Simulation summary

* NbIrCo [P6_3/mmc], +3.6% uniaxial strain along [11-20]: DFT (LDA) average DOS within approximately ±0.2 eV of the Fermi level 0.795 states/eV per atom, energy relative to the unstrained structure 18.53 meV atom⁻¹, stress along the uniaxial loading direction (positive for tension) 12.28 GPa
* Mo2RuCu [P4mm]: r2SCAN+D3(BJ)-ATM formation energy from the elements 0.2 eV/atom
* TiNiCuZn [F-43m]: DFT (LDA) calculated energy gap 0.0 eV
* In3Al2P2As3 [R3m]: MACE-MPA-0 (machine-learned potential) elastic stiffness constant C44 23.32 GPa, ν (Hill average) 0.318, hardness (Vickers, empirical estimate) 4.147 GPa, longitudinal sound speed in the polycrystalline material 4.820 km/s, transverse wave speed cT in a polycrystalline solid 2.492 km/s, elastic Debye temperature θD 281.4 K
* SrCr2C2 [I4/mmm], +1% biaxial strain in the (001) plane, other dimensions held: DFT-HSE06 total magnetic moment per atom 1.0 Bohr magnetons per atom
* Lu2Zr2O7 [C2/m]: r2SCAN+rVV10 harmonic average of the effective mass of holes over crystal directions 1.996 m₀
* Sn2TiO4 [P42/mbc]: DFT-PBEsol (remark: without LO-TO splitting) highest phonon wavenumber at q = 0 (without LO–TO splitting) 639 cm^-1
* Ge3Sn3C2 [R3m]: MACE-MPA-0 (machine-learned potential) lowest optical-branch frequency at the BZ center (negative for an imaginary mode) 27.54 cm^-1
* KNaLiAlH6 [F-43m]: DFT-r2SCAN (remark: doubtful: the cell and its end members may not have kept one structure) alloy formation enthalpy from the Fm-3m parent compounds K2LiAlH6 and Na2LiAlH6 8.364 meV atom⁻¹
* rhenium diboride [R-3m], -1.6% biaxial strain in the (10-10) plane: DFT-r2SCAN lowest optical-branch frequency at the BZ center (negative for an imaginary mode) 87.80 cm^-1
* K2LiF3 [C2/c]: PBEsol+D3(BJ) me* 0.59 m₀
* Ba2TeBr2 [R-3m]: AFQMC cohesion energy 4.085 eV/atom
* Sr7CaP4 [R3m]: DFT-r2SCAN average DOS within approximately ±0.4 eV of the Fermi level 0.449 states/eV per atom
* CsLuO2 [P6_3/mmc], on the lattice of RbLuO2: PET-OMAD-S (machine-learned potential) lowest optical-branch frequency at the BZ center (negative for an imaginary mode) 54.79 cm^-1
* Na2CdSSe [Cm]: DFT-r2SCAN max. Γ phonon freq. (computed cell) 291.6 cm^-1
* iron(III) niobate [Pnc2]: DFT-HSE06 (remark: not the ground state) lowest optical-branch frequency at the BZ center (negative for an imaginary mode) 126.4 cm^-1
* Hf2TiRh3 [P4/mmm]: DFT-PBEsol B0 197 GPa
* TaRuIrCu [Pmmm]: SevenNet-l3i5 (machine-learned potential) (remark: doubtful: it relaxed to a cell whose proportions differ from the given one's by over 8%) lowest optical-branch frequency at the BZ center (negative for an imaginary mode) 80.44 cm^-1
* AlBr2I [P-1]: r2SCAN+D3(BJ) calculated minimum direct band gap 4.213 eV
* Sc3Ni2Pt [P-3m1]: DFT (LDA) average DOS within approximately ±0.4 eV of the Fermi level 0.681 states/eV per atom, alloy formation enthalpy from the Pm-3m parent compounds ScNi and ScPt -10.98 meV atom⁻¹
* Ba2GaAl [R3m], +1.5% biaxial strain in the (0001) plane: DFT-r2SCAN lowest optical-branch frequency at the BZ center (negative for an imaginary mode) 53.10 cm^-1
* LuRu3B [Pm-3m]: DFT (LDA) ν (Hill average) 0.305, longitudinal sound speed in the polycrystalline material 5.655 km/s, transverse wave speed cT in a polycrystalline solid 2.994 km/s, elastic Debye temperature θD 415.4 K
* LaCuAs2 [R-3m]: DFT-PBEsol (remark: without LO-TO splitting) highest phonon wavenumber at q = 0 (without LO–TO splitting) 160 cm^-1
* CaLaCu2As2 [P-3m1]: DFT-r2SCAN formation energy from the elements -1.0 eV/atom
* ringwoodite (magnesium orthosilicate), -3% uniaxial strain along [111]: DFT-PBEsol energy relative to the unstrained structure 8.612 meV atom⁻¹, stress along the uniaxial loading direction (positive for tension) -9.404 GPa
* HfCu3 [Pm-3m], on the lattice of VCu3: DFT-r2SCAN average DOS within approximately ±0.2 eV of the Fermi level 0.944 states/eV per atom, average Fermi velocity 3.428 10⁵ m/s
* tetragonal strontium hafnate, +3% biaxial strain in the (100) plane: DFT-PBEsol (remark: without LO-TO splitting) highest phonon wavenumber at q = 0 (without LO–TO splitting) 774 cm^-1
* Hf2NbSn [P4/mmm]: SCAN+rVV10 calculated energy gap 0.0 eV
* La4Ti3O12 [R-3], +1.5% biaxial strain in the (0001) plane: DFT-PBEsol (remark: without LO-TO splitting) highest phonon wavenumber at q = 0 (without LO–TO splitting) 723 cm^-1
* Hf3C2 [R-3m]: TM average DOS within approximately ±0.2 eV of the Fermi level 0.473 states/eV per atom
* fluorite-type PtIn2: MS-PBEl volume per atom 22 Å3/atom [experiment: volume 21.48 Å³/atom (diffraction)]
* Ag4Au2TaNbSe7S [Pm]: DFT-HSE06 (remark: doubtful: it includes the strain energy of another functional's geometry) alloy formation enthalpy from the P-4m2 parent compounds Ag4Au2TaNbS8 and Ag4Au2TaNbSe8 -1.720 meV atom⁻¹